r2SCAN predicts that HfTaGe (I4/mmm, No. 139) has a mean density of states in a window of roughly ±0.4 eV centred on E_F of 0.411 states/eV per atom.
HSE12 gives the (010) surface of Nb2Ni2GeSi (Pmc21) (14.2 Å film) (remark: doubtful: it includes the strain energy of another functional's geometry) a surface formation energy of 2.7 J/m².
HSE06 predicts that a (100) slab of RbK2OsO4 (I-4m2, No. 119) (9.5 Å film) has an E_vac − E_VBM of 4.4 eV.
r2SCAN+rVV10 gives a Ni-for-Zn substitution in Hf3Pd3Zn2 (P63/mcm, No. 193) (1 in 8) (remark: doubtful: the average over energy may be far from the value at the Fermi level itself, and can even change the other way) a mean density of states in a window of roughly ±0.4 eV centred on E_F of 0.637 states/eV per atom.
r2SCAN gives a (10-10) slab of C14 YRu2 (13.5 Å film) a surface formation energy of 2.0 J/m².
HSE06 gives Mn8Co (I4/mmm) (remark: not the ground state; doubtful) a calculated E_gap of 0.0 eV.
r2SCAN+D3(BJ)-ATM+SOC gives an isolated sheet of Hf2ZrSnS8 (C2/m, No. 12) (3 layers) a m_e* of 0.39 m0.
TASK predicts that WMoSe4 (P-6m2) has a calculated width of the largest electronic gap close to E_F of 1.163 eV and a calculated HOMO-LUMO energy gap ΔE_HL of 1.163 eV. Experimentally, Mo0.5W0.5Se2 (monolayer, P63/mmc) has an optical gap of 1.57 eV (monolayer, 300 K, photoluminescence).
LDA gives a Zn-for-Ga substitution (site 1 of 2) in InGa2Sb3 (Cc, No. 9) (1 in 12) a calculated HOMO-LUMO energy gap ΔE_HL of 0.000 eV.
PBEsol predicts that VPt12Pd3 (P4/mmm, No. 123) has a mean density of states in a window of roughly ±0.4 eV centred on E_F of 1.341 states/eV per atom, a Voigt–Reuss–Hill shear modulus of 86.01 GPa, a Hill-averaged Young's modulus of 233.4 GPa, a C11 of 351.8 GPa, a C12 of 238.8 GPa and a C13 of 226.7 GPa.
PBEsol predicts that a (311) slab of L12 Pt3In (3.6 Å film) has a mean density of states in a window of roughly ±0.2 eV centred on E_F of 0.813 states/eV per atom.
r2SCAN+D3(BJ) gives an isolated sheet of WSSe (Pnnm, No. 58) (3 layers) a mean distance to the closest neighbouring atom of 2.444 Å, a thickness d from the bottommost to the topmost atom of 16.29 Å and an average spacing between adjacent layers of 6.428 Å.
LDA predicts that a (111) slab of Sc6Sn2N (Fm-3m, No. 225) (10.3 Å film) has a mean density of states in a window of roughly ±0.2 eV centred on E_F of 1.261 states/eV per atom.
PBEsol predicts that ordered Ba0.5Sr0.5PtSn3 (Amm2, No. 38) has a mean density of states in a window of roughly ±0.4 eV centred on E_F of 0.359 states/eV per atom, a max. Γ phonon freq. (computed cell) of 191.6 cm^-1 and a mixing energy relative to BaPtSn3 and SrPtSn3 in the I4mm structure of 0.345 meV/atom.
HSE06 gives LaPtPdIn (P63mc, No. 186) (remark: doubtful: it includes the strain energy of another functional's geometry) an enthalpy of formation of -1.0 eV/atom.
SG4 predicts that a neutral La vacancy in lanthanum platinum bismuthide (LaPtBi) (P63mc, No. 186) (54-atom cell) has a mean density of states in a window of roughly ±0.4 eV centred on E_F of 0.312 states/eV per atom.
HISS predicts that the (101) surface of Pd5Ni (P4/mmm) (10.6 Å film) (remark: doubtful: it includes the strain energy of another functional's geometry) has a surface formation energy of 1.2 J/m².
r2SCAN predicts that the (100) surface of LaPtPdAl2 (P4/nmm) (6.5 Å film) has a workfunction of 3.8 eV.
HSE06 gives NiC2N2SeS (Cm, No. 8) a maximum local spin moment of 1.548 μ_B.
r2SCAN-L gives neutral Nb on the Zr site in ZrNb4VN6 (R3, No. 146) (48-atom cell) a mean density of states in a window of roughly ±0.4 eV centred on E_F of 0.320 states/eV per atom.
optPBE-vdW predicts that a neutral Ru-on-Cu antisite (4-fold site) in RuCu2O5 (C2/m) (32-atom cell, from the pure elements) (remark: doubtful: it includes the strain energy of another functional's geometry) has an energy of formation of -0.5 eV.
HSE06 predicts that a (10-10) slab of Ni2Zn2Ge (P-3m1, No. 164) (10.2 Å film) has a calculated E_gap of 0.0 eV.
optB88-vdW predicts that a Cl-for-Se substitution (next to 1 Ir and 2 Sn) in IrSnSe4 (C2/m, No. 12) (1 in 24) (remark: doubtful: it includes the strain energy of another functional's geometry) has a substitution energy E_sub of -1.4 eV.
LDA predicts that neutral Mg on the In site in MgCu2In (P63/mmc, No. 194) (32-atom cell, from the pure elements) (remark: doubtful: it includes the strain energy of another functional's geometry) has an energy of formation of 0.2 eV.